Simulation summary

[r2SCAN+rVV10] AsSeI (space group P21/c): volume = 30.1 Å³/atom; vs experiment: volume = 30.09 Å³/atom (diffraction)
[r2SCAN] Hf3Nb2Si3 (space group P6_3/mcm): volume = 17.4 Å³/atom
[r2SCAN] niningerite (MgS): volume = 17.7 Å³/atom; vs experiment: volume = 17.61 Å³/atom (diffraction)
[r2SCAN] ThRuBi (space group F-43m): volume = 26.0 Å³/atom
[r2SCAN+rVV10] BaSn2S5 (space group Pccn): volume = 25.3 Å³/atom; vs experiment: volume = 25.21 Å³/atom (293 K, diffraction)
[r2SCAN+rVV10] TaNbN2Cl2 (space group Pmm2): volume = 17.4 Å³/atom
[r2SCAN+rVV10] BaPb4S5 (space group I4/m): volume = 27.5 Å³/atom
[r2SCAN] Rb2Rh4P3 (space group I4/mmm): volume = 24.1 Å³/atom
[r2SCAN+rVV10] Rb2SCl6 (space group Fm-3m): volume = 26.1 Å³/atom
[r2SCAN] OsPdP6 (space group C2/m): volume = 16.6 Å³/atom
[r2SCAN+U] Li2CoO3 (space group Immm): volume = 7.9 Å³/atom
[rev-vdW-DF2] NaOH·H2O (space group Pc): volume = 10.2 Å³/atom
[PBEsol] CsCl-type YCu: volume = 20.1 Å³/atom
[r2SCAN] Y2InGe2 (space group P4/mbm): volume = 22.8 Å³/atom
[r2SCAN] Li4(O2)F3 (space group P-6m2): volume = 8.3 Å³/atom
[r2SCAN+rVV10] ZnInGaO4 (space group R3m): volume = 11.6 Å³/atom
[r2SCAN] Th4NbMoC4 (space group Cm): volume = 19.0 Å³/atom
[r2SCAN] Zn2H4C(CO3)(OH)2 (space group Cmm2): volume = 10.6 Å³/atom
[r2SCAN] Sr2TaSbO6 (space group C2/m): volume = 14.3 Å³/atom
[r2SCAN] NaMgIn2 (space group P4/mmm): volume = 24.3 Å³/atom
[r2SCAN+rVV10] Ca3SbAs (space group R-3): volume = 33.7 Å³/atom
[r2SCAN] Li2AlSi2 (space group I4_1/amd): volume = 16.0 Å³/atom
[r2SCAN+rVV10] B1 CdTe: volume = 27.6 Å³/atom; vs experiment: CdTe (F-43m): volume = 34.01 Å³/atom (diffraction)
[r2SCAN] Li4(BH4)Cl3 (space group P6_3cm): volume = 14.3 Å³/atom